PET-MAD-S 1.6 (machine-learned potential) run on rhombohedral SrLa2Pd9 (R-3m), at 12 GPa finished: V/N = 17.7 Å³ per atom
DFT-PBEsol run on monoclinic Sr3Ca3HfO8 (C2/m), +2% uniaxial strain along [001] finished: V/N = 15.9 Å³ per atom
MACE-MPA-0 (machine-learned potential) run on tetragonal Mn3CoFe6Ni6 (I4mm), +3% uniaxial strain along [001] finished: V/N = 11.7 Å³ per atom
DFT (LDA) run on NbMo2Se4Te2 (P-6m2) finished: V/N = 22.2 Å³ per atom
DFT-r2SCAN run on monoclinic Ca4Zn2As2BiSb (Cm) finished: V/N = 26.5 Å³ per atom
PET-MAD-S 1.6 (machine-learned potential) run on rhombohedral In3Al2N2P3 (R3m) finished: V/N = 19.2 Å³ per atom
HSE06+D3(BJ) run on Cu2Se3 (R-3m) finished: V/N = 16.6 Å³ per atom
PET-OMAD-S (machine-learned potential) run on trigonal Hg2Cd6S7Se (P3m1), +1% biaxial strain in the (11-20) plane finished: V/N = 25.5 Å³ per atom
r2SCANh run on trigonal MgCd3Se2Te2 (P3m1) finished: V/N = 31.4 Å³ per atom
DFT-r2SCAN run on tetragonal MgY2Ni4Si3 (P-4m2) finished: V/N = 15.4 Å³ per atom
WC run on tetragonal calcium silicon nitride (I-42d) finished: V/N = 11.9 Å³ per atom [observed: CaSiN2 (Pbca): volume 12.11 Å³/atom (150 K, diffraction)]
PET-OMat-S (machine-learned potential) run on tetragonal MoWIr4Si2 (P4/mmm) finished: V/N = 14.1 Å³ per atom
N12 run on monoclinic Pb3SnS4 (C2/c), -1.5% uniaxial strain along [001] finished: V/N = 25.6 Å³ per atom
DFT-r2SCAN run on tetragonal RhPt5 (P4/mmm), +3% biaxial strain in the (001) plane finished: V/N = 15.3 Å³ per atom
DFT-PBEsol run on SC16 gallium arsenide finished: V/N = 20.8 Å³ per atom [observed: GaAs (F-43m): volume 22.59 Å³/atom (diffraction)]
DFT-PBEsol run on Nb5Ir7 (Pmm2) finished: V/N = 15.3 Å³ per atom
optB86b-vdW run on Pt (R-3m) finished: V/N = 15.4 Å³ per atom [observed: Pt (Fm-3m): volume 15.09 Å³/atom (diffraction)]
PET-OMAD-S (machine-learned potential) run on rhombohedral Ti2CoNiSi2 (R3m), +1% biaxial strain in the (0001) plane finished: V/N = 14.4 Å³ per atom
r2SCAN+SOC run on Y3PdIn5 (P-62m), -1.5% uniaxial strain along [1-100] finished: V/N = 23.8 Å³ per atom
DFT-r2SCAN run on Sc2SnTeSe4 (P1) finished: V/N = 32.2 Å³ per atom
DFT-r2SCAN run on cubic W3Ir (Pm-3n) finished: V/N = 15.6 Å³ per atom
SevenNet-l3i5 (machine-learned potential) run on orthorhombic manganese phosphide (Pnma) finished: V/N = 12.0 Å³ per atom [observed: volume 12.34 Å³/atom (diffraction)]
DFT-r2SCAN run on monoclinic Mg3MoO6 (C2/m) finished: V/N = 10.5 Å³ per atom
rev-vdW-DF2 run on 1T-hafnium ditelluride, -3.6% biaxial strain in the (0001) plane finished: V/N = 28.5 Å³ per atom